DFT results

Zr2Ga (space group I4/mcm, tetragonal) by r²SCAN+rVV10 => lattice constant a 6.678 angstrom, cell length c 5.427 angstrom; vs expt.: a = 6.712, c = 5.443 Å (CuAl2 type)
tetragonal bismuth oxyiodide (space group P4/nmm, tetragonal) by MS2 => lattice constant a 3.989 angstrom, cell length c 9.654 angstrom; vs expt.: a = 3.99, c = 9.14 Å (PbFCl type)
pyrite-type nickel disulfide (space group Pa-3, cubic) by B3LYP => lattice constant a 5.853 angstrom; vs expt.: a = 5.687 Å
layered perovskite distrontium ruthenate by MS2 => lattice constant a 3.891 angstrom, cell length c 12.663 angstrom; vs expt.: a = 3.87, c = 12.74 Å (K2NiF4 type)
double perovskite barium zinc tungstate by r²SCAN+D4 => lattice constant a 8.107 angstrom; vs expt.: a = 8.118 Å (diffraction)
Y2C electride (space group R-3m) by r²SCANh => lattice constant a 3.619 angstrom, cell length c 18.404 angstrom; vs expt.: a = 3.625, c = 17.964 Å (diffraction)
orthorhombic lanthanum indate (space group Pnma, orthorhombic) by rVV10 => lattice constant a 6.042 angstrom, unit-cell parameter b 8.348 angstrom, cell length c 5.798 angstrom; vs expt.: a = 5.941, b = 8.219, c = 5.725 Å (orthorhombic perovskite, single crystal, Pnma setting, on the paper's own axes)
blue vitriol (CuSO4·5H2O) by BEEF-vdW => lattice constant a 6.085 angstrom, unit-cell parameter b 6.141 angstrom, cell length c 11.197 angstrom, unit-cell parameter α 78.90 deg, beta 82.09 deg, lattice angle γ 73.84 deg; vs expt.: a = 5.968, b = 6.096, c = 10.637 Å (single crystal, 100 K, single-crystal X-ray diffraction, on the paper's own axes)
NaGe3P3 (space group Pmc21, orthorhombic) by revTPSS => lattice constant a 3.616 angstrom, unit-cell parameter b 8.467 angstrom, cell length c 10.357 angstrom; vs expt.: a = 3.628, b = 8.407, c = 10.332 Å (93 K, diffraction, on the paper's own axes)
EuBiW2O9 (space group Pnma, orthorhombic) by revPBE => lattice constant a 33.306 angstrom, unit-cell parameter b 5.782 angstrom, cell length c 4.070 angstrom; vs expt.: a = 32.295, b = 5.652, c = 3.985 Å (293 K, diffraction, on the paper's own axes)
SnGeS3 (space group P21/c, monoclinic) by PBE => lattice constant a 7.928 angstrom, unit-cell parameter b 10.701 angstrom, cell length c 6.923 angstrom, beta 105.24 deg; vs expt.: b = 10.22, c = 6.873 Å (on the paper's own axes)
A15 Cr3Ga (space group Pm-3n) by MS2 => lattice constant a 4.585 angstrom; vs expt.: a = 4.652 Å (diffraction)
MnGa4 (space group Im-3m, cubic) by optB88-vdW => lattice constant a 5.607 angstrom; vs expt.: a = 5.596 Å (cubic PtHg4 type, 300 K, powder X-ray diffraction)
antifluorite lithium oxide by r²SCANh => lattice constant a 4.559 angstrom; vs expt.: a = 4.62 Å (fluorite, X-ray diffraction)
O3-lithium cobalt oxide by r²SCANh => lattice constant a 2.796 angstrom, cell length c 13.951 angstrom; vs expt.: a = 2.816, c = 14.08 Å (HT-LCO, layered)
Ca2Ta2O7 (space group C2) by HSE06 => lattice constant a 12.724 angstrom, unit-cell parameter b 7.387 angstrom, cell length c 42.522 angstrom, beta 95.71 deg
tin(IV) fluoride (SnF4) (space group I4/mmm, tetragonal) by vdW-DF3-opt2 => lattice constant a 4.113 angstrom, cell length c 7.871 angstrom; vs expt.: a = 4.044 Å (powder, Guinier-de Wolff X-ray diffraction)
stannite copper cadmium tin selenide (space group I-42m, tetragonal) by PBEsol => lattice constant a 5.804 angstrom, cell length c 11.407 angstrom; vs expt.: a = 5.832 Å (tetragonal)
tetragonal WSi2 (space group I4/mmm) by BEEF-vdW => lattice constant a 3.222 angstrom, cell length c 7.858 angstrom; vs expt.: a = 3.211 Å (tetragonal)
9R-BaRuO3 (space group R-3m) by vdW-DF2 => lattice constant a 5.917 angstrom, cell length c 22.290 angstrom; vs expt.: a = 5.747, c = 21.602 Å (9R)
Na2Zn3(SeO3)4 (space group C2/c) by revPBE+D3 => lattice constant a 12.096 angstrom, unit-cell parameter b 6.707 angstrom, cell length c 14.760 angstrom, beta 90.81 deg
MnPSe3 (space group R-3) by optB86b-vdW => lattice constant a 6.344 angstrom, cell length c 19.790 angstrom; vs expt.: a = 6.38 Å
molybdenum diiodide (MoI2) (space group Cmce, orthorhombic) by optB86b-vdW => lattice constant a 15.766 angstrom, unit-cell parameter b 12.598 angstrom, cell length c 12.589 angstrom; vs expt.: a = 15.803, b = 12.562, c = 12.562 Å (diffraction, on the paper's own axes)
rubidium-intercalated graphite (RbC8) by revPBE => lattice constant a 4.991 angstrom, unit-cell parameter b 8.649 angstrom, cell length c 23.482 angstrom; vs expt.: a = 4.926, b = 8.532, c = 22.471 Å (X-ray diffraction, on the paper's own axes)
Lu5Si3 (space group P63/mcm, hexagonal) by PBEsol => lattice constant a 8.124 angstrom, cell length c 6.048 angstrom; vs expt.: a = 8.241 Å (Mn5Si3 type)
rock-salt CaS (space group Fm-3m) by B3LYP => lattice constant a 5.756 angstrom; vs expt.: a = 5.695 Å (powder, 298 K)
Cs2W3O9(TeO3) (space group P63, hexagonal) by AM05 => lattice constant a 7.349 angstrom, cell length c 12.679 angstrom; vs expt.: a = 7.328, c = 12.408 Å (296 K, diffraction)
rock salt indium monotelluride by vdW-DF3-opt2 => lattice constant a 6.227 angstrom; vs expt.: a = 6.16 Å (NaCl type, made at high pressure and temperature)
fcc iridium (space group Fm-3m, cubic) by r²SCAN0 => lattice constant a 3.811 angstrom; vs expt.: a = 3.84 Å (fcc, 298 K)
vacancy-ordered double perovskite cesium tellurium bromide by LAK => lattice constant a 11.022 angstrom; vs expt.: a = 10.869 Å (powder, synchrotron X-ray diffraction)
Mn2ZnAs2 (space group P-3m1, trigonal) by PBEsol => lattice constant a 3.792 angstrom, cell length c 6.704 angstrom; vs expt.: a = 4.099, c = 6.572 Å (diffraction)
Ni2NbSn (space group Fm-3m) by r2SCAN => lattice constant a 6.149 angstrom; vs expt.: a = 6.157 Å (experimental value quoted from Waki et al.)